Computed values

Au$_{3}$K$_{3}$P$_{2}$ (No. 166) by DFT-HSE06 → calculated band-gap energy 1.63 eV
NiCaLiH$_{6}$ (No. 216), spin-unpolarized by DFT-r2SCAN → calculated band-gap energy 0.00 eV
Ba$_{2}$RaCl$_{6}$ (No. 71) by DFT-HSE06 → calculated band-gap energy 6.76 eV
B2 HgLa by DFT-r2SCAN → calculated band-gap energy 0.00 eV
LuNd$_{2}$Li$_{3}$Se$_{2}$S$_{4}$ (No. 164) by DFT-HSE06 (remark: 4f levels left out) → calculated band-gap energy 2.22 eV
CrRbS$_{2}$ (No. 166) by r2SCAN+rVV10 → calculated band-gap energy 1.80 eV
Mg$_{4}$KP$_{3}$ (No. 166) by DFT-HSE06 → calculated band-gap energy 1.91 eV
lithium orthogermanate (No. 2) by DFT-r2SCAN → calculated band-gap energy 4.72 eV
lithium carbonate (No. 9) by r2SCAN0 → calculated band-gap energy 8.68 eV; vs experimental value: Li2CO3 (C2/c): optical gap = 7.5 eV (roughly, between 7.1 and 7.6 eV by the onset's assumed shape, at 295 K, by reflection electron energy loss spectroscopy)
Ga$_{4}$Zn$_{2}$Cu$_{2}$Nd (No. 123) by DFT-r2SCAN (remark: 4f levels left out) → calculated band-gap energy 0.00 eV
TaMgBaN$_{3}$ (No. 107) by DFT-r2SCAN → calculated band-gap energy 1.14 eV
CdPtSr (No. 62) by DFT-r2SCAN → calculated band-gap energy 0.00 eV
ZnB2Se4 (I-4) by r2SCANh → calculated band-gap energy 3.24 eV
rhodium dihydride (No. 58) by DFT-r2SCAN → calculated band-gap energy 0.00 eV
PdHfGe (No. 216) by DFT-r2SCAN → calculated band-gap energy 0.66 eV
TaCd$_{2}$LuO$_{6}$ (No. 12) by r2SCANh → calculated band-gap energy 3.59 eV
ordered KLi$_{2}$Sb$_{0.5}$As$_{0.5}$ (No. 25) by DFT-HSE06 → calculated band-gap energy 1.30 eV
Th$_{2}$Y$_{2}$Ca$_{4}$Te$_{11}$ (No. 164) by DFT-HSE06 → calculated band-gap energy 1.55 eV
MnSbF$_{8}$ (No. 5) by DFT-HSE06 → calculated band-gap energy 4.95 eV
TlPt$_{4}$Cs$_{5}$ (No. 111) by DFT-r2SCAN → calculated band-gap energy 0.41 eV
FeSr$_{3}$BaO$_{5}$ (No. 63) by r2SCAN+U → calculated band-gap energy 1.88 eV
UNa$_{2}$F$_{8}$ (No. 139) by r2SCAN+U → calculated band-gap energy 3.29 eV
Hg2BrCl (I4mm) by DD-RSH-CAM with spin-orbit coupling → calculated band-gap energy 3.59 eV
Na2PtH2 (I4/mmm), no spin by DFT-HSE06 → calculated band-gap energy 0.00 eV
Sr2CoO2Br2 (I4/mmm) by r2SCAN+U+rVV10 → calculated band-gap energy 2.88 eV
TaSr$_{2}$O$_{3}$N (No. 63) by HSE06 with spin-orbit coupling → calculated band-gap energy 2.01 eV
Cu$_{3}$IrH$_{6}$ (No. 166) by DFT-HSE06 → calculated band-gap energy 2.15 eV
NiTi$_{6}$Te (No. 200) by DFT-PBE → calculated band-gap energy 0.00 eV
Tl$_{4}$NaO$_{2}$I (No. 140) by DFT-HSE06 → calculated band-gap energy 1.20 eV
In$_{2}$TlCsTe$_{4}$ (No. 97) by r2SCAN+rVV10 → calculated band-gap energy 1.66 eV
dititanium nitride (No. 164) by DFT-r2SCAN → calculated band-gap energy 0.00 eV
Ba$_{2}$BN$_{2}$Br (No. 166) by DFT-HSE06 → calculated band-gap energy 3.30 eV